Simulation summary

HfO2 (hafnium oxide) (Pbcn, orthorhombic), [001] axis strained uniaxially by +0.75% by DFT (PBEsol) -> calculated direct band gap 4.764 eV; vs experiment: unstrained HfO2 (monoclinic, P21/c): smallest direct gap 5.61 eV (powder, 300 K, diffuse reflectance)
HgB2C8N8 (P-3m1, trigonal) by HSE06+D3 -> calculated direct band gap 6.500 eV
enargite-type copper selenophosphate by hybrid DFT (HSE06) -> calculated direct band gap 1.292 eV; vs experiment: optical gap 1.4 eV (at room temperature, by diffuse reflectance, on a powder)
LaAuO2 (Pnnm, orthorhombic) by MN12-SX -> calculated direct band gap 3.453 eV
ordered GaCl0.5Br2.5 (Pm, monoclinic) by TASK -> calculated direct band gap 5.177 eV
C4H7BrINS2 (Cc, monoclinic) by HLE16 -> calculated direct band gap 2.692 eV
C2H4O2SSe (Pc, monoclinic) by HSE06+D3 -> calculated direct band gap 4.653 eV, mh* (harmonic average over directions) 1.688 m_e
AuAlGeSe4 (I-4) by hybrid DFT (HSE06) -> calculated direct band gap 1.873 eV, VRH shear modulus G 21.66 GPa, Young's modulus (Voigt–Reuss–Hill average) 54.55 GPa, second-order elastic constant C11 55.43 GPa, second-order elastic constant C12 24.98 GPa, second-order elastic constant C13 30.32 GPa
B4BiAsSb2 (Amm2) by GW (G0W0@HSE06) -> calculated direct band gap 1.130 eV, median optical excitation energy 5.391 eV
tetradymite-type Sb2SeTe2, [1-100], [0001] shear strain component = +5.4% by optB88-vdW (remark: doubtful: the gap is so narrow that the bands may be crossed or inverted) -> calculated direct band gap 0.032 eV; vs experiment: unstrained Sb2SeTe2 (R-3m): band gap 0.34 eV (296 K, optical transmission)
SnO (Pca21), -1.5% uniaxial strain along [100] by rev-vdW-DF2 -> calculated direct band gap 2.330 eV; vs experiment: unstrained SnO (P4/nmm): smallest direct gap 2.27 eV
C10H12N4O5Te (P1, triclinic) by rVV10 -> calculated direct band gap 2.726 eV
GeZrO3 (R3m, rhombohedral) by DFT (r2SCAN) -> calculated direct band gap 4.014 eV
CdZn3Se3Te (Imm2, orthorhombic) by B3PW91 -> calculated direct band gap 1.765 eV
Mg3Pb3Se2Te4 (P3m1, trigonal) by hybrid DFT (HSE06) -> calculated direct band gap 1.248 eV
InBiSe2 (R3m, rhombohedral), [1-100] axis strained uniaxially by +1% by TASK -> calculated direct band gap 0.764 eV
C20H16Br2 (P-1), +0.8% biaxial strain in the (001) plane by HSE06+D3 -> calculated direct band gap 4.358 eV, strain energy Es -0.030 meV atom⁻¹, average in-plane stress (tensile positive) -0.002 GPa
TlNa4Cl5 (Immm) by hybrid DFT (HSE06) -> calculated direct band gap 4.038 eV, VRH shear modulus G 11.55 GPa, Young's modulus (Voigt–Reuss–Hill average) 29.56 GPa, VRH Poisson's ratio 0.280, vL (polycrystal) 3.489 km/s, polycrystalline shear wave velocity 1.930 km/s
WO3 (tungsten trioxide) (P-42_1m, tetragonal), [001] axis strained uniaxially by -2.4% by DFT (r2SCAN) (remark: doubtful: the cell's symmetry or starting geometry may have kept it from a lower structure) -> calculated direct band gap 1.877 eV; vs experiment: unstrained WO3 (P21/c): smallest direct gap 3.5 eV (direct optical gap, photoelectrochemical)
ZnO2 (zinc peroxide) (Pa-3, cubic) by RS-DDH -> calculated direct band gap 5.262 eV
Ga6AlAs6Sb (R3m, rhombohedral) by DFT (r2SCAN) (remark: doubtful: the gap is so narrow that the bands may be crossed or inverted) -> calculated direct band gap 0.102 eV
Mg4ZnHgAs4 (P3m1), -1.5% uniaxial strain along [0001] by HSEsol -> calculated direct band gap 0.772 eV, median optical excitation energy 3.773 eV
CO2 (carbon dioxide) (Pbcn, orthorhombic), under 1.5 GPa by evGW0@r2SCAN -> calculated direct band gap 11.02 eV
C12H14Cl4N4O2Pt (P-1, triclinic), under 4.5 GPa by DFT (LDA) -> calculated direct band gap 1.633 eV
LaYIn2O6 (P4/mmm, tetragonal) by mBEEF -> calculated direct band gap 1.994 eV
Rb2LaYO4 (P2/m, monoclinic) by WC -> calculated direct band gap 3.143 eV
LuAlH4F2 (I4/mmm, tetragonal) by DFT (PBEsol) -> calculated direct band gap 3.371 eV
montroydite (mercuric oxide) (Pnma, orthorhombic), -2.4% uniaxial deformation along [010], cell otherwise fixed by rev-vdW-DF2 -> calculated direct band gap 1.327 eV
LiCuBi2O2S2 (P-4m2, tetragonal) by HSE06+D3(BJ) -> calculated direct band gap 1.764 eV
tetragonal CHN by HSE06+D3 -> calculated direct band gap 8.810 eV
Ca6W2N6O (R-3, rhombohedral), under 3 GPa by DD-r2SCANH -> calculated direct band gap 2.814 eV, median optical excitation energy 6.816 eV
TeSe3O8 (Pm), +2% uniaxial strain along [010] by r2SCAN+rVV10 -> calculated direct band gap 3.909 eV